When MgNi3H4 [Pm-3m] is calculated with r²SCAN, the enthalpy of formation is 0.0 eV/atom.
When LiNbVF6 [P42nm] is calculated with r2SCAN+U, the enthalpy of formation is -3.0 eV/atom.
We ran r²SCAN on tetragonal calcium ruthenium germanide (CaRu2Ge2) [P4/nmm, no. 129] and found that its enthalpy of formation is -0.5 eV/atom.
When monoclinic potassium lead oxide (K2PbO2) [Cm, no. 8] is calculated with r²SCAN, the enthalpy of formation is -1.4 eV/atom.
When trigonal CaMgP2Se6 [P-31c, no. 163] is calculated with HSEsol, the enthalpy of formation is -0.9 eV/atom.
We ran HSE06 on triclinic copper manganese oxide (CuMnO3) [P-1, no. 2] and found that its enthalpy of formation is -1.3 eV/atom.
We ran r²SCAN on L12 Ni3Si (no spin) and found that its enthalpy of formation is -0.4 eV/atom. In the lab, Ni3Si (β', cubic, Pm-3m) shows a formation enthalpy of -35.5 kcal/mol.
When hexagonal copper oxide (CuO) [P6222, no. 180] is calculated with PBE, the enthalpy of formation is -0.5 eV/atom. Experiment gives CuO (C2/c) a formation enthalpy of -37.1 kcal/mol (298 K).
We ran r2SCAN+rVV10 on tetragonal thallium iron sulfide (TlFe4S4) [I4/mmm, no. 139] and found that its enthalpy of formation is -0.5 eV/atom.
When cubic zinc titanium selenide (ZnTi2Se4) [Fd-3m, no. 227] is calculated with r²SCAN, the enthalpy of formation is -1.2 eV/atom.
When tetragonal lutetium hafnium osmium silicide (Lu2HfOs5Si2) [P4/mbm, no. 127] (no spin) is calculated with PBE, the enthalpy of formation is -0.5 eV/atom.
When Mn4PN5 [C222] is calculated with r²SCAN, the enthalpy of formation is -0.6 eV/atom.
We ran r²SCAN on rhombohedral cesium barium iodide (Cs3BaI5) [R-3c, no. 167] and found that its enthalpy of formation is -1.8 eV/atom.
When triclinic lead manganese chromium oxide (Pb2Mn2CrO9) [P-1, no. 2] is calculated with r2SCAN+U, the enthalpy of formation is -1.7 eV/atom.
We ran PBE on cubic MnNiRhSn intermetallic [F-43m, no. 216] and found that its enthalpy of formation is -0.2 eV/atom.
When CuFeS2 [P-42m] is calculated with r²SCAN, the enthalpy of formation is -0.5 eV/atom. In experiments on CuFeS2 (tetragonal, I-42d), the formation enthalpy is -190.4 kJ/mol (298 K).
When orthorhombic BC2N [Pmmn, no. 59] is calculated with r2SCANh, the enthalpy of formation is -0.4 eV/atom.
We ran r²SCAN on Rb2Mn3Se4 [C222] and found that its enthalpy of formation is -1.2 eV/atom.
When Zr4CdAl2 [Cmmm] is calculated with r²SCAN, the enthalpy of formation is -0.4 eV/atom.
We ran r²SCAN on trigonal cesium manganese gallium hydride (Cs2MnGaH6) [P-3m1, no. 164] and found that its enthalpy of formation is -0.2 eV/atom.
We ran PBE on CrF2 [P4/nbm] and found that its enthalpy of formation is -2.2 eV/atom. Experiment gives CrF2 (P21/c) a formation enthalpy of -181 kcal/mol, or -2.616 eV/atom (single crystal, 298 K).
We ran r2SCAN+rVV10 on rhombohedral silver protactinium selenide (AgPaSe3) [R3c, no. 161] and found that its enthalpy of formation is -1.0 eV/atom.
When orthorhombic AcCl2O2Y [Ima2, no. 46] is calculated with r²SCAN, the enthalpy of formation is -3.4 eV/atom.
When hexagonal AgFPbS [P63mc, no. 186] is calculated with r2SCAN+rVV10, the enthalpy of formation is -1.0 eV/atom.
We ran r2SCAN+D4 on rhombohedral ClLuO [R-3m, no. 166] and found that its enthalpy of formation is -3.4 eV/atom. When it is measured, the formation enthalpy is -976.9 kJ/mol, or -3.375 eV/atom (powder, average of published experimental values).
We ran r2SCAN+U on rhombohedral strontium manganese fluoride (SrMnF6) [R-3m, no. 166] and found that its enthalpy of formation is -3.3 eV/atom.
We ran r2SCAN+U on SrMgHf2O6 [Cmcm] and found that its enthalpy of formation is -3.6 eV/atom.
When tetragonal Li5PSe [P4/mmm, no. 123] is calculated with r²SCAN, the enthalpy of formation is -1.0 eV/atom.
When α-GaGeTe is calculated with PBE, the enthalpy of formation is -0.2 eV/atom.
When Ni2O4Si olivine is calculated with r2SCAN+U, the enthalpy of formation is -2.0 eV/atom. In experiments on it, the formation enthalpy is -329.4 kcal/mol (298 K, from 800-1100 C equilibria, heat capacity assumed equal to Fe2SiO4, CO/CO2 equilibrium).
We ran r²SCAN on monoclinic ScFe6Pt6 intermetallic [C2/m, no. 12] and found that its enthalpy of formation is -0.4 eV/atom.
When orthorhombic cobalt germanide (CoGe) [Pnma, no. 62] is calculated with r²SCAN, the enthalpy of formation is -0.1 eV/atom.